chalcopyrite beryllium silicon nitride, (110) face, 8.6 Å film by PBE => electron affinity χ 3.51 eV
K4NaCl5 (C2/m, #12), (100) face, 19.1 Å film by PBE => ⟨d_NN⟩ 2.994 Å, geometric slab thickness excluding atomic radii 18.86 Å, shortest interatomic distance d_min 2.862 Å
WC-type vanadium mononitride, (11-20) face, 5.4 Å film by WC => density of electronic states g(E) within roughly 0.2 eV on either side of the Fermi level 0.758 states/eV per atom
MgSiO3 (magnesium metasilicate) (C2/m, #12), neutral magnesium-on-silicon antisite, 30-atom cell, from the pure elements by BLYP (remark: doubtful: it includes the strain energy of another functional's geometry) => formation energy 3.14 eV
InAlSe2, 2D slab by HSE06@PBE => calculated energy gap 2.31 eV
V5B2Si (Fmmm, #69), niobium dopant on a vanadium site (3-fold site), 1 in 20 by r²SCAN+SOC (remark: doubtful: it includes the strain energy of another functional's geometry) => substitution energy 0.36 eV
LiVOS (R3m) by PBEsol => atomic volume 11.0 Å³ per atom
Ca3SnTe4 (Pm-3m, #221) by PET-MAD-S 1.6 (machine-learned potential) => Hill-averaged shear modulus G_H 26.29 GPa, modulus of elasticity (Hill average) 65.05 GPa, ω_max(Γ) of the simulation cell 162.1 cm-1, mixing energy relative to SnTe and CaTe in the Fm-3m structure 8.582 meV per atom, ν_VRH 0.237, v_L (polycrystal) 3.985 km s⁻¹
RuNiAl3 (I4mm, #107), (110) face, 8.6 Å film by PBEsol => density of electronic states g(E) within roughly 0.2 eV on either side of the Fermi level 0.443 states/eV per atom
In4Te2SeS, sheet by r2SCAN => alloy formation energy referenced to the corresponding In4Se3S and In4Te3S sheets -0.283 meV per atom
TiOF (titanium(III) oxyfluoride) (R-3m, #166) by PBEsol => atomic volume 9.9 Å³ per atom
PdNiSi4 (R-3m), neutral Pd-on-Ni antisite, 24-atom cell by SCAN => density of electronic states g(E) within roughly 0.4 eV on either side of the Fermi level 0.288 states/eV per atom
Al4AsSb3 (R3m, #160), tin dopant on an antimony site (site 3 of 3), under +3% of biaxial strain in the (0001) plane ({111} on the underlying cubic axes), 1 in 12 by PBEsol => unit-cell parameter a 4.399 Å, c-axis length 41.35 Å, avg. dopant–NN distance (4 neighbors) 2.668 Å, relative change in mean atomic volume 0.476 %
PbCdTe2 (R-3m, #166), neutral lead-on-cadmium antisite, 28-atom cell, from the pure elements by PET-OMat-S (machine-learned potential) => formation energy -0.19 eV
LaYScAlO6 (R3, #146), strontium dopant on a lanthanum site, 1 in 4 by PBE => unit-cell parameter a 5.568 Å, c-axis length 13.48 Å, avg. dopant–NN distance (3 neighbors) 2.450 Å, relative change in mean atomic volume 0.170 %
TiZrO4 (P4/nbm) by LDA (remark: doubtful: it includes the strain energy of another functional's geometry) => formation enthalpy -3.66 eV atom⁻¹; vs measured: TiZrO4 (orthorhombic alpha-PbO2 type, disordered, Pbcn): formation enthalpy = -2015 kJ/mol (powder, 298 K, oxide-melt solution calorimetry with tabulated oxide enthalpies)
Mo2Se3S, 2D slab by PBE (remark: doubtful) => ionisation energy 5.27 eV
Al2S3 (aluminium sulphide) (R-3c, #167), neutral native aluminum interstitial, 30-atom cell by PBEsol => largest host-atom relaxation distance 0.382 Å
LaScSi (I4/mmm, #139), (100) face, 4.3 Å film by MACE-MPA-0 (machine-learned potential) => surface energy per unit area 0.88 J m⁻²
Co2NiSi6 (P-3m1, #164) by MACE-MPA-0 (machine-learned potential) => atomic volume 13.1 Å³ per atom
Sc4CdPb (P-6m2), (11-20) surface, 7.5 Å film by PBEsol => density of electronic states g(E) within roughly 0.2 eV on either side of the Fermi level 1.636 states/eV per atom
Zr2InC MAX phase (P63/mmc, #194), germanium dopant on an indium site, 1 in 8 by PBEsol => density of electronic states g(E) within roughly 0.4 eV on either side of the Fermi level 0.320 states/eV per atom
Sc3In2GaN6 (P2/m, #10) by PET-MAD-S 1.6 (machine-learned potential) => B_0 204 GPa
In2S3 (indium sulphide) (R-3c, #167), (10-11) face, 5.5 Å film by PBE => electron affinity χ 4.72 eV